Simulation summary

GGA-PBE run on orthorhombic NiFeB2 [Amm2, orthorhombic], (001) in-plane biaxial strain of +1.2% finished: cell length a = 3.031 Å, lattice parameter b = 2.949 Å, cell parameter along the c axis = 7.284 Å, theoretical density = 6.945 g/cc, mean nearest-neighbour distance = 1.959 Å, distance from iron to the closest atom in its first coordination shell = 2.100 Å
MACE-MPA-0 (machine-learned potential) run on CrMoN2 [P-3m1] (remark: without LO-TO splitting) finished: highest-frequency Γ mode without LO–TO splitting = 593 1/cm
GGA-PBE run on Ni5Zn4Ga [P4/m] finished: enthalpy of formation = -0.27 eV atom⁻¹
LDA run on hexagonal PtNa2 [P63/mmc, hexagonal], (10-10) in-plane biaxial strain of +1% finished: average volume per atom = 19.4 Å^3/atom
GGA-PBE run on orthorhombic Sb2O3 [Pccn, orthorhombic] (remark: doubtful: it includes the strain energy of another functional's geometry) finished: enthalpy of formation = -1.32 eV atom⁻¹ [lab value: formation enthalpy = -708.6 kJ/mol (valentinite, orthorhombic, 298 K)]
PBE+D4 run on hexagonal ordered Mg0.5Zn0.5 [P-6m2, hexagonal] finished: average volume per atom = 18.1 Å^3/atom
LDA run on monoclinic PdNi3GeSi3 [Pm, monoclinic] finished: theoretical density = 7.235 g/cc, mean nearest-neighbour distance = 2.289 Å, cell length a = 5.252 Å, lattice parameter b = 3.357 Å, cell parameter along the c axis = 5.720 Å, interaxial angle β in the conventional cell = 90.44 °
MACE-MPA-0 (machine-learned potential) run on tetragonal NbGaO4 [P-4m2, tetragonal] (remark: without LO-TO splitting) finished: highest-frequency Γ mode without LO–TO splitting = 656 1/cm
GGA-PBE run on trigonal Sn2AuAg [P-3m1, trigonal] finished: average DOS within approximately ±0.2 eV of the Fermi level = 0.378 states/eV per atom, Fermi velocity averaged over the Fermi surface = 10.19 10⁵ m/s, orientationally averaged unscreened plasma frequency = 6.995 eV, bare in-plane plasma frequency ωp,ab = 7.474 eV, free-carrier plasma energy in the c direction = 5.922 eV, orientationally averaged ρλ figure of merit = 11.11 10⁻¹⁶ Ω m²
GGA-PBEsol run on Re2WMoO12 [P4mm], +1.6% biaxial strain in the (001) plane finished: cell length a = 5.401 Å, cell parameter along the c axis = 7.518 Å, theoretical density = 6.392 g/cc, mean nearest-neighbour distance = 1.880 Å, distance from tungsten to the closest atom in its first coordination shell = 1.891 Å, maximum first-shell bond length around tungsten = 1.928 Å
GGA-PBEsol run on orthorhombic V2WNbO8 [Cmm2, orthorhombic], ferromagnetic finished: cell length a = 6.622 Å, lattice parameter b = 6.690 Å, cell parameter along the c axis = 5.717 Å, theoretical density = 6.643 g/cc, mean nearest-neighbour distance = 1.937 Å
rSCAN run on orthorhombic CdCl2 [Pnnm, orthorhombic] finished: theoretical smallest direct gap = 3.506 eV [lab value: CdCl2 (R-3m): band gap = 6.4 eV (single crystal, near-normal-incidence reflectance)]
SevenNet-0+D3(BJ) (machine-learned potential) run on vacancy-ordered double perovskite SnRb2Br6, P = 3 GPa finished: average volume per atom = 29.3 Å^3/atom
optB88-vdW run on ZnPb3O4 [I4mm] finished: theoretical smallest direct gap = 1.867 eV
PET-OMat-S (machine-learned potential) run on monoclinic Ti2ZrHfSi4 [Pm, monoclinic] finished: bulk modulus B0 = 144 GPa
LDA run on B2 AlRu [Pm-3m], on the lattice of TiRu finished: average DOS within approximately ±0.2 eV of the Fermi level = 0.910 states/eV per atom, Fermi velocity averaged over the Fermi surface = 4.971 10⁵ m/s